Simulation summary

At the PET-OMat-S (machine-learned potential) level, NiTe (P63/mmc) shows a formation energy from the elements of -0.13 eV per atom. Experiment gives NiTe (NiAs type, P63/mmc) a formation enthalpy of -37.6 kJ/mol, or -0.195 eV/atom (298 K).

According to HSEsol, ordered PbS0.5Se0.5 (P4/mmm, no. 123) (1 GPa) has a computed band gap of 0.62 eV. In experiments on PbS0.5Se0.5 (alloy, Fm-3m) at ambient pressure, the band gap is 0.33 eV (300 K).

At the DFT (PBE) level, ordered Hf0.5Ti0.5O2 (Pmn2_1, no. 31) (remark: doubtful) shows an effective mass of electrons of 1.61 m₀.

According to PBE+D3(BJ)-ATM, SnZrO3 (R3m) (+0.5% biaxial strain in the (0001) plane) has a strain energy per atom of 0.607 meV/atom and a ⟨σ∥⟩ (tension positive) of 1.312 GPa.

According to DFT-LDA, Ga2N3Y (P2_1/m, no. 11) has a formation energy from the elements of -0.88 eV per atom.

According to DFT (PBE), Mn4Bi3As (P-6m2) has a crystallographic density Dx of 8.910 g/cm3, an average nearest-neighbor distance ⟨dNN⟩ of 2.745 Å, a lattice parameter along the a axis of 4.136 Å, a c-axis lattice parameter of 11.59 Å and an average distance from the Bi site to its 6 nearest neighbors of 2.821 Å.

At the r2SCAN meta-GGA level, CoCu2F5 (C2/c, no. 15) shows a largest atomic spin magnetic moment of 2.760 Bohr magnetons.

At the DFT (PBE) level, AlGa2LuO6 (R3, no. 146) (-2% [0001] uniaxial strain) shows a hole eff. mass (directional harmonic avg.) of 2.107 m₀, a strain energy per atom of 3.044 meV/atom and a uniaxial stress (tension positive) of -4.334 GPa.

According to r2SCAN meta-GGA, a two-dimensional crystal of ReS3SeW (cell parameters taken from NbWS3Se) (remark: doubtful) has a workfunction of 4.48 eV.

According to r2SCAN meta-GGA, Ge2SnTe3 (Immm, no. 71) has an average volume per atom of 28.5 Å³/atom.

At the DFT-LDA level, Mg2O8Pd3 (P6_3mc, no. 186) (+3.38% shear deformation between [1-100] and [0001]) shows a computed band gap of 0.74 eV.

According to DFT-LDA, Hg5S5SeZn (P2, no. 3) has an average volume per atom of 24.1 Å³/atom.

At the MACE-MPA-0 (machine-learned potential) level, ordered Mg0.2Zn0.8O (R3m, no. 160) (+1% (10-10) biaxial strain) shows a strain energy per atom of 1.449 meV/atom and a ⟨σ∥⟩ (tension positive) of 1.861 GPa.

At the DFT (PBEsol) level, N6Nb2TaV3 (Pm, no. 6) (uniaxial ε_[010] = -3%, ε⊥ = 0) shows a computed band gap of 0.00 eV.

At the PBE+D3(BJ) level, F4H4NSc (I4/mcm, no. 140) shows a formation energy from the elements of -2.13 eV per atom. In experiments on F4H4NSc (phase not stated), the formation enthalpy is -2163 kJ/mol (298 K).

According to r2SCAN meta-GGA, V4CN3 (Pm-3m) (-3.6% uniaxial strain along [001], other dimensions held) has an average nearest-neighbor distance ⟨dNN⟩ of 1.984 Å, a smallest first-neighbour distance of vanadium of 1.984 Å and a longest V bond length in the first coordination shell of 2.058 Å.